## ZrV (Pm$\bar{3}$m), -1.2% strain applied along the [001] axis
PBE+rVV10L results
volume: 19 Å³ per atom

## PbGe$_{2}$Se$_{3}$ (Immm)
PBEsol results
volume: 24 Å³ per atom

## HfSiO$_{4}$ (Pmmm), under 5 GPa pressure
PBEsol results
volume: 10 Å³ per atom
experimental value: HfSiO4 (I41/amd) at ambient pressure: volume 10.73 Å³/atom (diffraction)

## FeMoP$_{2}$ (P$\bar{3}$m1)
SevenNet-l3i5 (machine-learned potential) results
volume: 14 Å³ per atom

## alpha-Li$_{3}$Sb
WC results
volume: 20 Å³ per atom
experimental value: volume 19.88 Å³/atom (diffraction)

## PbSiP$_{2}$ (P3m1), under 2 GPa pressure
LDA results
volume: 24 Å³ per atom

## BaPdNiAs2 (I-4m2), -0.5% biaxial strain in the (110) plane
PBEsol results
volume: 20 Å³ per atom

## Sn$_{2}$InCu$_{3}$Ag$_{2}$ (Pm), under biaxial strain of +2% in the (100) plane
PBE results
volume: 19 Å³ per atom

## β-cristobalite-type GeO2 (I-42d)
rVV10 results
volume: 16 Å³ per atom
experimental value: GeO2 (P42/mnm): volume 9.23 Å³/atom (diffraction)

## Cr$_{2}$FeKO$_{8}$ (C2/m), under biaxial strain of +1% in the (001) plane
PBE results
volume: 16 Å³ per atom

## fluorite-type NiSi$_{2}$
GFN1-xTB (tight binding) results
volume: 15 Å³ per atom
experimental value: volume 13.17 Å³/atom (diffraction)

## Ga$_{5}$InSe$_{6}$ (Cm)
PET-MAD-S 1.6+D3(BJ) (machine-learned potential) results
volume: 25 Å³ per atom

## Sn$_{3}$Zn$_{2}$O$_{8}$ (C2/m), under 3 GPa pressure
PBE+D3(BJ) results
volume: 13 Å³ per atom

## ordered Hf$_{0.5}$Zr$_{0.5}$O$_{2}$ (P$\bar{4}$m2), +2% strain applied along the [110] axis
PBE results
volume: 12 Å³ per atom

## PbMnO$_{4}$ (Cmmm)
PBE results
volume: 12 Å³ per atom

## Ge2C3 (R3m), at 4 GPa
LDA results
volume: 10 Å³ per atom

## TlErSeTe (R3m)
MACE-MPA-0 (machine-learned potential) results
volume: 32 Å³ per atom

## NiCoSi$_{4}$ (R$\bar{3}$m), under biaxial strain of +3% in the (0001) plane
GFN1-xTB (tight binding) results
volume: 15 Å³ per atom

## SrTiNi2Zn (Amm2), -1% biaxial strain in the (001) plane
PET-OMat-S (machine-learned potential) results
volume: 19 Å³ per atom

## HfSn2S5Se (P3m1)
r²SCAN+D3(BJ) results
volume: 23 Å³ per atom

## NbN (P6$_{3}$mc)
PBE results
volume: 13 Å³ per atom
experimental value: NbN (Fm-3m): volume 10.52 Å³/atom (diffraction)

## TaTiC$_{2}$ (C2/m), +2.25% strain applied along the [001] axis
PET-OMAD-S (machine-learned potential) results
volume: 11 Å³ per atom

## Fe$_{4}$PrSi$_{2}$ (Pnma)
PBE results
volume: 15 Å³ per atom

## GaAlPAs (P3m1)
GFN1-xTB (tight binding) results
volume: 22 Å³ per atom

## MnNi3 (Pm-3m), -1.6% biaxial strain in the (110) plane
LDA results
volume: 10 Å³ per atom
experimental value: unstrained MnNi3 (Pm-3m): volume 11.60 Å³/atom (diffraction)

## AlBiO$_{3}$ (P6$_{3}$/mmc)
PET-OMat-S (machine-learned potential) results
volume: 13 Å³ per atom

## Mo$_{3}$Nb$_{2}$ (C2/m), +1% strain applied along the [100] axis
MACE-MPA-0 (machine-learned potential) results
volume: 17 Å³ per atom

## ordered Mg$_{0.75}$Zn$_{0.25}$O (Pmm2), under biaxial strain of -0.75% in the (010) plane
PET-OMat-S (machine-learned potential) results
volume: 11 Å³ per atom

## VNb2N3 (C2/m)
r2SCAN results
volume: 10 Å³ per atom

## CuAuCs$_{2}$O$_{4}$ (Amm2)
SevenNet-0 (machine-learned potential) results
volume: 24 Å³ per atom

## AgYO$_{2}$ (P6$_{3}$/mmc)
WC results
volume: 16 Å³ per atom

## ordered Co$_{2}$Ge$_{0.5}$Si$_{0.5}$ (P$\bar{6}$m2)
MACE-MPA-0 (machine-learned potential) results
volume: 11 Å³ per atom